Computed values

## trigonal AlInPAs (P3m1), -3% strain applied along the [1-100] axis
DSH results
calculated E$_g$ (direct): 2.018 eV

## CdZn3S3Te (Cm), +3% uniaxial strain along [100], other dimensions held
DFT-PBEsol results
remark: doubtful: the gap is so narrow that the bands may be crossed or inverted
calculated E$_g$ (direct): 0.080 eV

## tetragonal AlKSiO$_4$ (I-4), +3.6% (110) biaxial strain
hybrid DFT (HSE06) results
calculated E$_g$ (direct): 6.120 eV

## cubic francium lutetium silver bromide (Fr$_2$LuAgBr$_6$) (Fm-3m), +1.5% strain applied along the [110] axis
DFT-PBEsol results
calculated E$_g$ (direct): 3.294 eV

## AlB3N4 (Cm), +0.8% uniaxial strain along [100]
hybrid DFT (HSE06) results
calculated E$_g$ (direct): 4.405 eV

## orthorhombic Mg$_2$OS (Pmmn), -0.8% (001) biaxial strain
DFT (r2SCAN) results
calculated E$_g$ (direct): 3.911 eV

## tetragonal magnesium zinc oxide (Mg$_3$ZnO$_4$) (P4/mmm)
rMS-RPBEl results
calculated E$_g$ (direct): 3.586 eV

## Rb2BeO2 (I4/mmm), on the lattice of K2BeO2
PBE0 results
calculated E$_g$ (direct): 5.166 eV

## rhombohedral Al$_5$InN$_4$Sb$_2$ (R3), constrained to the InAl$_5$N$_4$As$_2$ lattice
HSE12 results
calculated E$_g$ (direct): 1.761 eV

## orthorhombic ZnMgGeO$_4$ (Imma), constrained to the MgZnSnO$_4$ lattice
hybrid DFT (HSE06) results
calculated E$_g$ (direct): 3.549 eV

## hexagonal bismuth selenoiodide (P6$_3$mc)
r2SCAN+D4 results
calculated E$_g$ (direct): 1.906 eV
experiment: BiSeI (Pnma): smallest direct gap = 1.39 eV (film, room-temperature photoluminescence peak)

## orthorhombic tungsten(VI) oxide (Pbcn), -0.5% strain applied along the [100] axis
DFT (r2SCAN) results
calculated E$_g$ (direct): 1.869 eV
experiment: unstrained WO3 (P21/c): smallest direct gap = 3.5 eV (direct optical gap, photoelectrochemical)

## tetragonal Al$_3$CuAs$_2$Se$_2$ (P-4m2)
HISS results
calculated E$_g$ (direct): 2.394 eV

## tetragonal LiRb2OCl (P4/mmm, No. 123)
hybrid DFT (HSE06) results
calculated E$_g$ (direct): 3.611 eV

## rhombohedral hafnium zirconium rhodium arsenide (HfZrRh$_2$As$_2$) (R3m), constrained to the HfZrRh$_2$Sb$_2$ lattice
evGW0@r2SCAN results
calculated E$_g$ (direct): 0.471 eV

## orthorhombic NaK$_3$Cs$_2$H$_4$Br$_2$ (Amm2)
BEEF-vdW results
calculated E$_g$ (direct): 2.279 eV